Task: estimate the LDA result for CdMnOS (space group Pmmn) (AFM ↑↓↑↓) (remark: doubtful).
Answer: energy relative to the parallel start -16.66 meV per Mn atom

Q: What does PBEsol+DMFT give for WIrCoCu (space group F-43m)?
A: The largest lasting moment of a d shell in the paramagnet is 0.681 μB, the largest instantaneous moment of a d shell is 1.545 μB and the mass enhancement of the quasiparticles is 1.808.

Q: What does r2SCAN+rVV10 give for CdMoF6 (space group R-3)?
A: The volume is 14.0 Å³/atom.

Task: estimate the PET-OMat-S (machine-learned potential) result for Rb4ZrTiAs4 (space group I222).
Answer: shear modulus (Hill average) 8.19 GPa, Young's modulus (Hill average) 21.45 GPa, Poisson's ratio (Hill average) 0.309, longitudinal speed of sound in a polycrystal 2.897 km/s, transverse speed of sound in a polycrystal 1.522 km/s and elastic Debye temperature 152.5 K

Task: estimate the PET-MAD-S 1.6 (machine-learned potential) result for Al8Ge (space group I4/mmm).
Answer: bulk modulus 81 GPa

Q: What does HSE06 give for Cs2PbF2Cl4 (space group I4/mmm)?
A: The calculated smallest direct gap is 3.332 eV.

Q: What does r2SCAN give for La2Co2Pb (space group R-3m) (on the lattice of La2Co2Ge)?
A: The mean distance to the nearest neighbour is 2.628 Å and the mean distance from the Pb site to its 6 nearest neighbours is 2.511 Å.

Q: What does HSE06+D3(BJ) give for C32H34N2O2Se2 (space group P-1)?
A: The calculated smallest direct gap is 1.490 eV and the hole mass (harmonic mean over directions) is 4.614 m_e.

Task: estimate the PBEsol result for LaMn2Si2N (space group Cmmm).
Answer: volume 13.9 Å³/atom

Q: What does SCAN0 give for LiTbNiSn (space group F-43m)?
A: The largest spin moment on one atom is 5.995 μB.

Q: What does r2SCAN give for TaW2N3 (space group R32) (constrained to the TaV2N3 lattice)?
A: The bulk modulus is 597 GPa.

Q: What does PET-MAD-S 1.6+D3(BJ) (machine-learned potential) give for ZnGaF5 (space group Immm) (uniaxial strain ∥ [100]: +1.5%)?
A: The volume is 12.4 Å³/atom.

Task: estimate the optB88-vdW result for ScCr2Ge2 (space group I4/mmm) (-1.5% biaxial strain in the (001) plane).
Answer: volume 16.0 Å³/atom

Task: estimate the r2SCAN result for ZrTiFe2Ir2Ga2 (space group P-4m2) (P-4m2 atomic arrangement with 100% mixed pairs).
Answer: lattice constant a 4.288 Å, lattice constant c 6.098 Å, density 11.47 g/cm³ and mean distance to the nearest neighbour 2.611 Å

Q: What does PBEsol give for Au4In3Sb (space group Cmmm) (remark: doubtful: it relaxed to a cell whose proportions differ from the given one's by over 8%)?
A: The density of states within about 0.4 eV of the Fermi level is 0.400 states/eV per atom and the energy relative to the I4/mmm order is 4.143 meV/atom.

Q: What does GAM give for TiNi5Cu2 (space group I4/mmm) (+1.6% biaxial strain in the (001) plane, other dimensions held) (remark: doubtful: the average over energy may be far from the value at the Fermi level itself, and can even change the other way)?
A: The density of states within about 0.2 eV of the Fermi level is 0.652 states/eV per atom.

Task: estimate the PBEsol result for Cu7Ag (space group Fm-3m).
Answer: volume 12.1 Å³/atom

Q: What does r2SCAN give for C5OsSe5 (space group C2/c)?
A: The hole mass (harmonic mean over directions) is 1.080 m_e.

Task: estimate the r2SCAN result for double perovskite Sr2AlTaO6 (space group Fm-3m) (+2% [110] uniaxial strain, lateral dimensions fixed).
Answer: calculated band gap 4.02 eV

Task: estimate the SOGGA result for SnMoS4 (space group P2/m) (remark: doubtful: it includes the strain energy of another functional's geometry).
Answer: formation energy -0.45 eV/atom

Q: What does PBEsol give for MnFePt2Ni4 (space group Pmm2) (+0.8% biaxial strain parallel to (001))?
A: The net magnetic moment is 1.21 μB/atom.

Task: estimate the TASK result for LaSH (space group P-6m2).
Answer: hole mass (harmonic mean over directions) 0.492 m_e

Q: What does HSE06 give for ZnHfO3 (space group R-3)?
A: The calculated band gap is 5.82 eV.

Q: What does r2SCAN give for CsRbLi2Br4 (space group Imm2) (+3.6% shear strain between [100] and [010])?
A: The mean electron effective mass is 0.39 m_e.

Experimentally, ZnTe (cubic, F-43m) has an electron mass of 0.122 m_e.
Q: What does HSE06 give for wurtzite ZnTe (space group P6_3mc)?
A: The mean electron effective mass is 0.12 m_e.

Q: What does r2SCAN+rVV10 give for In5AlP3Sb3 (space group Amm2) (+2.4% uniaxial strain along [010])?
A: The density of states within about 0.4 eV of the Fermi level is 0.348 states/eV per atom.

Task: estimate the PBEsol+SOC result for FeIr2Co (space group Pmmn).
Answer: net magnetic moment 0.60 μB/atom

Q: What does MS2 give for Ti2MnIn (space group P4/mmm) (at 2 GPa)?
A: The density of states within about 0.2 eV of the Fermi level is 0.370 states/eV per atom and the mean Fermi velocity is 2.641 10⁵ m/s.

Task: estimate the r2SCAN+SOC result for Ti5W4Al (space group P4/mmm).
Answer: volume 16.0 Å³/atom

Experimentally, ScNbO4 (monoclinic wolframite-type, P2/c) has a band gap of 4.8 eV (powder, UV-vis diffuse reflectance).
Task: estimate the QSGW result for ScNbO4 (space group P-4m2).
Answer: calculated smallest direct gap 4.246 eV

Task: estimate the HSE06 result for CdAg3 (space group Pm-3m) (remark: doubtful: it includes the strain energy of another functional's geometry).
Answer: formation energy -0.06 eV/atom

Q: What does GW (G0W0@r2SCAN) give for C10Br8N2 (space group P2_1/c)?
A: The calculated band gap is 4.51 eV.